According to SOGGA, Ba2Ca2AsBiS [I4mm] has a V/N of 32.9 Å³/atom.

According to hybrid DFT (HSE06), Ag5Sn2 [P4/mmm] has a V/N of 20.7 Å³/atom.

According to MACE-MPA-0 (machine-learned potential), YZr2Co3 [P4/mmm] has a V/N of 17.2 Å³/atom.

At the SevenNet-0 (machine-learned potential) level, Rb2PdPtO4 [P1] shows a V/N of 22.6 Å³/atom.

According to DFT-PBEsol, Y3Ir2AgIn3 [P-62m] has a V/N of 21.1 Å³/atom.

According to PET-OMAD-S (machine-learned potential), tetragonal calcium titanate (uniaxial [100] strain of +2.4%) has a V/N of 11.2 Å³/atom. In experiments on unstrained CaTiO3 (I4/mcm), the volume is 11.76 Å³/atom (298 K, diffraction).

According to DFT-PBEsol, Ca2HfSnPN3 [Pm] has a V/N of 15.4 Å³/atom.

At the DFT (r2SCAN) level, Mg2SnHg2S5 [R3m] shows a V/N of 20.4 Å³/atom.

At the DFT (LDA) level, CsAlSe2 [Immm] (under 8 GPa) shows a V/N of 24.5 Å³/atom.

According to PET-OMAD-S (machine-learned potential), Cs4ZnCdSb2H2 [Pm] (uniaxial [001] strain of +0.5%) has a V/N of 35.9 Å³/atom.

According to SevenNet-l3i5 (machine-learned potential), CuGePSe [R3m] (biaxial ε∥ = +1.5%, (10-10) plane) has a V/N of 21.2 Å³/atom.

At the DFT (LDA) level, SrMgPd2Hg [I-4m2] shows a V/N of 21.1 Å³/atom.